First-principles data

When Ag$_2$GeO$_3$ (P2$_1$2$_1$2$_1$) is calculated with r2SCAN, the volume is 14.3 Å³/atom.
We ran AM05 on Na$_4$BaSb$_2$ (R$\bar{3}$m) and found that its volume is 31.4 Å³/atom.
We ran PET-MAD-S 1.6 (machine-learned potential) on Ta$_2$W$_3$Mo$_2$ (R$\bar{3}$m) and found that its volume is 16.4 Å³/atom.
When IrSbTe (Pmn2$_1$) is calculated with MACE-MPA-0 (machine-learned potential), the volume is 23.5 Å³/atom.
When Sc3Sb2Se (Immm) (-2.4% uniaxial strain along [100]) is calculated with PBEsol, the volume is 22.6 Å³/atom.
When Na2ZrAs2 (P-3m1) is calculated with PET-OMat-S (machine-learned potential), the volume is 23.6 Å³/atom.
When InAlS$_2$ (Ima2) is calculated with LDA, the volume is 22.3 Å³/atom.
When GaBr2I (C2/m) is calculated with r²SCAN+rVV10, the volume is 32.8 Å³/atom.
We ran optB88-vdW on trigonal Zr2SSeTe2 (P3m1, No. 156) (-0.8% uniaxial strain along [11-20]) and found that its volume is 27.8 Å³/atom.
When BaCdSn (Imm2) is calculated with PET-OMat-S (machine-learned potential), the volume is 33.1 Å³/atom.
As measured, SeO2 (P42/mbc) has a volume of 14.58 Å³/atom (139 K, diffraction). When downeyite (SeO$_2$) is calculated with HSE06+D3(BJ), the volume is 14.4 Å³/atom.
When Lu$_4$O (Pm$\bar{3}$m) is calculated with OFR2, the volume is 21.4 Å³/atom.
When IrCuIn$_2$ (Pmmm) is calculated with r2SCAN, the volume is 16.8 Å³/atom.
When HfFeNiSi2 (I-4m2) is calculated with optPBE-vdW, the volume is 13.7 Å³/atom.
We ran HSE06 on BaCaAu$_2$Ag$_2$ (P$\bar{3}$m1) and found that its volume is 26.5 Å³/atom.
Measurements on AuIn2 (Fm-3m) find a volume of 22.91 Å³/atom (diffraction). We ran HSE06 on AuIn$_2$ (I4/mcm) and found that its volume is 22.3 Å³/atom.
When Ga$_7$NSb$_6$ (R3m) is calculated with PET-OMat-S (machine-learned potential), the volume is 27.5 Å³/atom.
When WMo$_2$Mn (F$\bar{4}$3m) is calculated with MACE-MPA-0 (machine-learned potential), the volume is 14.9 Å³/atom.
We ran HSE06 on NaRbKSb (F-43m) and found that its volume is 38.7 Å³/atom.
When YTlSe$_3$ (R3m) is calculated with MACE-MPA-0+D3(BJ) (machine-learned potential), the volume is 29.0 Å³/atom.
We ran PBEsol on Zn$_4$S$_3$Se (I4/mmm) and found that its volume is 16.4 Å³/atom.
We ran rVV10 on N$_2$S$_3$O (Cc) and found that its volume is 18.3 Å³/atom.
When Ir$_5$Pt$_3$ (P4/mmm) is calculated with r²SCAN+SOC, the volume is 14.6 Å³/atom.
We ran HSE06+D3(BJ) on Pt$_3$TeS$_3$Se$_2$ (P3m1) and found that its volume is 18.3 Å³/atom.